First-principles data

ZnHgSeTe in #160 / Stillinger-Weber (force field) (remark: without LO-TO splitting) / highest Γ-point phonon frequency 306 1/cm
TlZnCsF$_{4}$ in #107, ε_[001] = +3%, uniaxial / DFT-LDA (remark: without LO-TO splitting) / highest Γ-point phonon frequency 398 1/cm
AlSc$_{2}$GaN$_{4}$ in #47 / DFT (r2SCAN) (remark: without LO-TO splitting) / highest Γ-point phonon frequency 719 1/cm
ZrHf$_{2}$SSe$_{5}$ in #8, +1% (001) biaxial strain / rVV10 (remark: without LO-TO splitting) / highest Γ-point phonon frequency 273 1/cm
Cr$_{2}$O in #164, lattice fixed to that of V$_{2}$O / hybrid DFT (HSE06) (remark: without LO-TO splitting) / highest Γ-point phonon frequency 428 1/cm
Al$_{2}$In$_{4}$N$_{3}$Sb$_{3}$ in #156 / MACE-MPA-0 (machine-learned potential) (remark: without LO-TO splitting) / highest Γ-point phonon frequency 659 1/cm
CaRhNiSn2 in I-4m2 / DFT (PBEsol) (remark: without LO-TO splitting) / highest Γ-point phonon frequency 235 1/cm
SnGe in #156, pressure: 4.5 GPa / PET-OMat-S (machine-learned potential) (remark: without LO-TO splitting) / highest Γ-point phonon frequency 247 1/cm
Sn$_{3}$Mg$_{4}$GeN$_{8}$ in #1 / DFT (PBEsol) (remark: without LO-TO splitting) / highest Γ-point phonon frequency 693 1/cm
Bi$_{4}$As$_{2}$TeSe$_{3}$ in #8 / DFT (r2SCAN) (remark: without LO-TO splitting) / highest Γ-point phonon frequency 246 1/cm
CV$_{2}$ in #164, under uniaxial strain of +2.4% in the [11$\bar{2}$0] direction, other dimensions fixed / GFN1-xTB (tight binding) (remark: without LO-TO splitting) / highest Γ-point phonon frequency 419 1/cm
Sc3ZnAl2 in P4/mmm, +3% biaxial strain in the (110) plane, other dimensions held / DFT (PBEsol) (remark: without LO-TO splitting) / highest Γ-point phonon frequency 264 1/cm
rock-salt ScS, ε_[110] = +3.6%, uniaxial / PET-OMat-S (machine-learned potential) (remark: without LO-TO splitting) / highest Γ-point phonon frequency 310 1/cm
SrCaCdTeO6 in Cm / hybrid DFT (HSE06) (remark: without LO-TO splitting) / highest Γ-point phonon frequency 746 1/cm
AlZr$_{2}$Sc in #139 / DFT (PBEsol) (remark: without LO-TO splitting) / highest Γ-point phonon frequency 258 1/cm
MgRbH$_{2}$F in #123 / DFT (PBEsol) (remark: without LO-TO splitting) / highest Γ-point phonon frequency 1093 1/cm
SnPb$_{2}$ZnTe$_{4}$ in #10 / DFT (r2SCAN) (remark: without LO-TO splitting) / highest Γ-point phonon frequency 120 1/cm
TiCu4Al3 in I4/mmm / DFT (r2SCAN) (remark: without LO-TO splitting) / highest Γ-point phonon frequency 339 1/cm
AlPt$_{2}$Sc$_{3}$ in #71, -1% (001) biaxial strain / DFT (PBEsol) (remark: without LO-TO splitting) / highest Γ-point phonon frequency 377 1/cm
GaIn$_{3}$P$_{4}$ in #156 / GFN1-xTB (tight binding) (remark: without LO-TO splitting) / highest Γ-point phonon frequency 362 1/cm
SiSe$_{2}$ in #122, pressure: 1.5 GPa / PET-OMAD-S (machine-learned potential) (remark: without LO-TO splitting) / highest Γ-point phonon frequency 446 1/cm; vs experiment: SiSe2 (bulk chain structure of edge-sharing tetrahedra, Ibam) at ambient pressure: highest zone-centre phonon = 515 cm⁻¹ (Raman)
Pb4STe3 in C2/m, +1.5% uniaxial strain along [010], other dimensions held / DFT (r2SCAN) (remark: without LO-TO splitting) / highest Γ-point phonon frequency 148 1/cm
GaInCa$_{2}$P$_{2}$ in #99, pressure: 3 GPa / DFT (PBEsol) (remark: without LO-TO splitting) / highest Γ-point phonon frequency 366 1/cm
Sn$_{3}$Ge$_{2}$C in #119, under uniaxial strain of +2% in the [001] direction, other dimensions fixed / DFT (PBEsol) (remark: without LO-TO splitting) / highest Γ-point phonon frequency 434 1/cm